First-principles data

At the DFT-HSE06 level, Zr2Fe3W (space group R-3m) shows a magnetic moment of 1.00 μB/atom.

At the N12 level, SmCoGe (space group P4/nmm) shows a volume of 18.8 Å³/atom.

At the SCAN level, CaZnP (space group C2/m) shows a hole mass (harmonic mean over directions) of 0.908 m_e.

At the DFT-PBEsol level, CuAgAlFeS4 (space group I-4) (1 + 1 superlattice) (remark: not the ground state) shows a density of states within about 0.4 eV of the Fermi level of 0.479 states/eV per atom, a spin polarisation near the Fermi level of -11.79 % and a largest spin moment on one atom of 3.277 μB.

At the DFT-r2SCAN level, MgCdTe2 (space group C2/m) shows a density of states within about 0.4 eV of the Fermi level of 0.260 states/eV per atom.

According to r2SCAN+SOC, CaMgLa2Ga8 (space group P-4m2) (2/2 SL) has a density of states within about 0.4 eV of the Fermi level of 0.483 states/eV per atom.

At the DFT-HSE06 level, Mo2FeCoIr4 (space group Pmmm) (1/1 SL) shows a calculated band gap of 0.00 eV.

According to DFT-HSE06, Sr2VO3 (space group P-3m1) (remark: not the ground state) has a largest spin moment on one atom of 2.454 μB.

According to DFT-HSE06, Sr2Zn2In4SnPb (space group P4mm) (2/2 SL) (remark: doubtful: the k-mesh, or the interpolation on it, may be too coarse) has a density of states within about 0.4 eV of the Fermi level of 0.231 states/eV per atom.

At the DFT-HSE06 level, Ba4ZnCd (space group P4/nmm) (2/2 SL) shows a density of states within about 0.4 eV of the Fermi level of 0.806 states/eV per atom.

At the DFT-r2SCAN level, tetragonal ZrO2 shows an electron effective mass of 0.84 m_e.

At the WC level, Fe3Co3Pt2 (space group P21/m) (2/2 SL) shows a density of states within about 0.4 eV of the Fermi level of 1.170 states/eV per atom, a spin polarisation near the Fermi level of -23.90 % and a largest spin moment on one atom of 2.503 μB.

At the MACE-MPA-0 (machine-learned potential) level, Mg4Ag6InHg (space group P21/m) (2/2 SL) shows a formation energy of -0.17 eV/atom.

At the DFT-PBEsol level, Zr6Al2BC (space group Fm-3m) (1/1 SL) shows a calculated band gap of 0.00 eV.

At the WC level, L12 SnNi3 (space group Pm-3m) shows a density of states within about 0.4 eV of the Fermi level of 0.853 states/eV per atom.

According to DFT-HSE06, CrMoP2 (space group P-3m1) (3 + 3 superlattice) has a density of states within about 0.4 eV of the Fermi level of 0.334 states/eV per atom.

At the PET-MAD-S 1.6 (machine-learned potential) level, ZnCdSe2 (space group P3m1) (3/3 SL) shows a shear modulus (Hill average) of 20.52 GPa, a Young's modulus (Hill average) of 54.53 GPa, a Poisson's ratio (Hill average) of 0.329, a longitudinal speed of sound in a polycrystal of 3.849 km/s, a transverse speed of sound in a polycrystal of 1.945 km/s and an elastic Debye temperature of 220.0 K.

According to DFT-PBEsol, Mn4FeCoGe2 (space group P-4m2) (1/1 SL) (remark: doubtful) has a density of 8.866 g/cm³, a mean distance to the nearest neighbour of 2.440 Å, a lattice constant a of 3.987 Å, a lattice constant c of 5.653 Å, a mean distance from Co to its 8 nearest neighbours of 2.447 Å and a mean distance from Fe to its 8 nearest neighbours of 2.440 Å.

According to rev-vdW-DF2, WNbSe4 (space group P-6m2) has a formation energy of -0.70 eV/atom.

According to PBEsol+SOC, Zn2VSe4 (space group I-4) has a density of states within about 0.4 eV of the Fermi level of 0.318 states/eV per atom, a largest spin moment on one atom of 1.093 μB and a largest orbital moment on one atom, in size of 0.016 μB.

At the DFT-r2SCAN level, Sc2RuLi (space group Fm-3m) shows a density of states within about 0.4 eV of the Fermi level of 0.623 states/eV per atom.

According to DFT-r2SCAN, HfGaSn2 (space group I4/mmm) has a density of 9.449 g/cm³, a mean distance to the nearest neighbour of 3.039 Å, a lattice constant a of 4.297 Å, a lattice constant c of 9.243 Å and a mean distance from Hf to its 12 nearest neighbours of 3.116 Å.

In the lab, LuCrO4 (I41/amd) shows a volume of 12.71 Å³/atom (diffraction). At the SevenNet-l3i5 (machine-learned potential) level, LuCrO4 (space group I41/amd) shows a volume of 12.9 Å³/atom.

According to PET-OMAD-S (machine-learned potential), HfZrRh2Pd2Ag2 (space group Pmmm) (1/1 SL) has a volume of 15.8 Å³/atom.